DFT results

1. Sc<sub>2</sub>S<sub>3</sub> (space group P2<sub>1</sub>/m): ωB97X computed E<sub>g</sub> 7.08 eV; vs experimental value: Sc2S3 (Fddd): band gap = 2.78 eV
2. Rh2Sn3Pb (space group Fmm2): r2SCAN computed E<sub>g</sub> 0.00 eV
3. Sc<sub>3</sub>GeSe<sub>2</sub> (space group Immm), +3% [100] uniaxial strain, lateral dimensions fixed: PBEsol computed E<sub>g</sub> 0.00 eV
4. H4 K1 Pt2 Rb3 (space group P-4m2, no. 115): DD-r2SCANH computed E<sub>g</sub> 3.99 eV
5. K2NiF4-type Ca<sub>2</sub>SiO<sub>4</sub>, (100) in-plane biaxial strain of -1%: PBE0 computed E<sub>g</sub> 6.92 eV
6. ScPO<sub>4</sub> (space group P2<sub>1</sub>/c), same cell size and shape as ScSbO<sub>4</sub>: GW (G₀W₀@HSE06) computed E<sub>g</sub> 4.46 eV; vs experimental value: unstrained ScPO4 (I41/amd): band gap = 7.2 eV
7. InGaAl2N4 (space group R-3m), under an applied pressure of 5 GPa: WC computed E<sub>g</sub> 2.11 eV
8. SrIn<sub>3</sub> (space group R-3m): HSE06 computed E<sub>g</sub> 0.00 eV
9. MgCd<sub>2</sub>Zn<sub>2</sub>O<sub>5</sub> (space group R3m): HSE06 computed E<sub>g</sub> 1.78 eV
10. TiRuAl2 (space group F-43m), +1.2% biaxial strain in the (001) plane: PBEsol computed E<sub>g</sub> 0.51 eV
11. F (space group C2/m), under 3 GPa pressure: r2SCAN+rVV10 computed E<sub>g</sub> 2.71 eV
12. orthorhombic perovskite BiInO<sub>3</sub> (space group Pna2<sub>1</sub>), (010) biaxial strain, ε<sub>∥</sub> = +1.5%, ε<sub>⊥</sub> = 0: r2SCAN0 computed E<sub>g</sub> 5.29 eV
13. Zr<sub>2</sub>As (space group I4/mmm), under 16 GPa pressure: LDA computed E<sub>g</sub> 0.00 eV
14. Nb<sub>4</sub>Au (space group Fmmm): HSE06 computed E<sub>g</sub> 0.00 eV
15. ZrNiAl (space group P6<sub>3</sub>/mmc): HSE06 computed E<sub>g</sub> 0.00 eV
16. Hg<sub>2</sub>Cd<sub>3</sub>S<sub>5</sub> (space group R3m): HSE06 computed E<sub>g</sub> 1.23 eV